Within r²SCAN, Ni is found to have a DOS near E_F (about ±0.2 eV) of 1.227 states/eV per atom, an avg. Fermi velocity v_F of 3.545 10⁵ m/s, a spin polarization near E_F of -76.93 % and a largest on-site spin moment of 0.799 Bohr magnetons. When it is measured, the ordered moment is 0.6 μB (for Ni, reduced to saturation at 0 K).
orthorhombic Ag5CuSn2 (Pmm2, #25) (uniaxial strain ∥ [100]: -1.5%) was studied in GGA-PBE, where its DOS near E_F (about ±0.2 eV) equals 0.275 states/eV per atom.
Within MS2, AsS (Fm-3m) (remark: doubtful) is found to have a DOS near E_F (about ±0.2 eV) of 0.688 states/eV per atom and an avg. Fermi velocity v_F of 11.15 10⁵ m/s.
tetragonal Fe2IrAl (P4/mmm, #123) was studied in GGA-PBEsol, where its DOS near E_F (about ±0.2 eV) equals 1.138 states/eV per atom, its avg. Fermi velocity v_F equals 2.139 10⁵ m/s, its spin polarization near E_F equals 4.01 % and its largest on-site spin moment equals 1.936 Bohr magnetons.
WRu2Co (P4/mmm) was studied in GGA-PBE, where its DOS near E_F (about ±0.2 eV) equals 0.859 states/eV per atom, its avg. Fermi velocity v_F equals 3.875 10⁵ m/s, its arithmetic mean of the Voigt and Reuss shear moduli equals 161.1 GPa, its Young's modulus (Voigt–Reuss–Hill average) equals 409.6 GPa, its elastic stiffness c11 equals 450.4 GPa and its elastic stiffness c12 equals 197.7 GPa.
Hf2Cr3CN4 (R-3m) was studied in rSCAN, where its DOS near E_F (about ±0.2 eV) equals 0.189 states/eV per atom, its spin polarization near E_F equals 13.34 % and its largest on-site spin moment equals 2.886 Bohr magnetons.
Within revPBE, tetragonal Tl2NiPbTe4 (I-42m, #121) is found to have a DOS near E_F (about ±0.2 eV) of 0.693 states/eV per atom.
Within GGA-PBE, monoclinic Pt3Cd3SnSb (Pm, #6) is found to have a DOS near E_F (about ±0.2 eV) of 0.284 states/eV per atom.
Within r2SCAN+SOC, tetragonal ThZn4C4 (I4/m, #87) (at the lattice parameters of ThAl4C4) is found to have a DOS near E_F (about ±0.2 eV) of 0.710 states/eV per atom.
Within GGA-PBEsol, orthorhombic FePtNi2 (Cmmm, #65) is found to have a DOS near E_F (about ±0.2 eV) of 1.068 states/eV per atom, an avg. Fermi velocity v_F of 2.725 10⁵ m/s, a spin polarization near E_F of -60.71 % and a largest on-site spin moment of 2.904 Bohr magnetons.
cubic InAlO3 (Pm-3m, #221) was studied in GGA-PBEsol, where its DOS near E_F (about ±0.2 eV) equals 0.258 states/eV per atom, its arithmetic mean of the Voigt and Reuss shear moduli equals 89.56 GPa, its Young's modulus (Voigt–Reuss–Hill average) equals 233.1 GPa, its elastic stiffness c11 equals 298.5 GPa, its elastic stiffness c12 equals 143.9 GPa and its elastic stiffness c44 equals 98.83 GPa.
Within r²SCAN, tetragonal CoCu2 (I4/mmm, #139) is found to have a DOS near E_F (about ±0.2 eV) of 0.683 states/eV per atom, an avg. Fermi velocity v_F of 4.042 10⁵ m/s, a spin polarization near E_F of -60.06 % and a largest on-site spin moment of 1.899 Bohr magnetons.
A sheet of TiSe2 (on the lattice of GeSe2) was studied in r2SCAN+rVV10, where its DOS near E_F (about ±0.2 eV) equals 0.162 states/eV per atom.
Within LDA (VWN), cubic PbGe (F-43m, #216) (at the lattice parameters of SnGe) is found to have a DOS near E_F (about ±0.2 eV) of 0.152 states/eV per atom and an avg. Fermi velocity v_F of 8.548 10⁵ m/s.
Within r²SCAN, tetragonal PtPd (P4/mmm, #123) (at the lattice parameters of PtAu) is found to have a DOS near E_F (about ±0.2 eV) of 2.075 states/eV per atom.
PtNi3 (Pmmm) (+1.6% uniaxial strain along [010]) was studied in WC, where its DOS near E_F (about ±0.2 eV) equals 1.573 states/eV per atom, its spin polarization near E_F equals -72.51 % and its largest on-site spin moment equals 0.698 Bohr magnetons.
GeSb2Se4 (R-3m) was studied in GGA-PBE (remark: doubtful), where its DOS near E_F (about ±0.2 eV) equals 0.346 states/eV per atom.
Within GGA-PBEsol, cubic LiMgPdAu (F-43m, #216) is found to have a DOS near E_F (about ±0.2 eV) of 0.332 states/eV per atom, an avg. Fermi velocity v_F of 8.591 10⁵ m/s, an elastic stiffness c11 of 94.21 GPa, an elastic stiffness c12 of 96.82 GPa and an elastic stiffness c44 of 56.15 GPa.
hexagonal GaP (P63/mmc, #194) was studied in DFT-LDA, where its DOS near E_F (about ±0.2 eV) equals 0.395 states/eV per atom.
cubic NiSb (F-43m, #216) was studied in DFT-LDA, where its DOS near E_F (about ±0.2 eV) equals 0.770 states/eV per atom, its avg. Fermi velocity v_F equals 7.276 10⁵ m/s and its relative total energy (P63/mmc phase taken as zero) equals 545.7 meV per atom.
cubic MnPtNi6 (Fm-3m, #225) (uniaxial strain ∥ [001]: +1.5%) was studied in GGA-PBEsol, where its DOS near E_F (about ±0.2 eV) equals 1.229 states/eV per atom, its largest on-site spin moment equals 3.435 Bohr magnetons, its E(ε) − E(0) equals 1.346 meV per atom and its uniaxial stress σ (positive in tension) equals 2.630 GPa.
Within GGA-PBEsol, hexagonal CoSe (P63/mmc, #194) (uniaxial strain ∥ [0001]: +0.5%) is found to have a DOS near E_F (about ±0.2 eV) of 0.928 states/eV per atom, an E(ε) − E(0) of 0.184 meV per atom and a uniaxial stress σ (positive in tension) of 0.929 GPa.
Within PW91, tetragonal YNi2Si2 (I4/mmm, #139) is found to have a DOS near E_F (about ±0.2 eV) of 0.625 states/eV per atom.
trigonal W3CrN4 (P3m1, #156) (at the lattice parameters of W3MoN4) was studied in GGA-PBEsol, where its DOS near E_F (about ±0.2 eV) equals 0.854 states/eV per atom and its largest on-site spin moment equals 0.000 Bohr magnetons.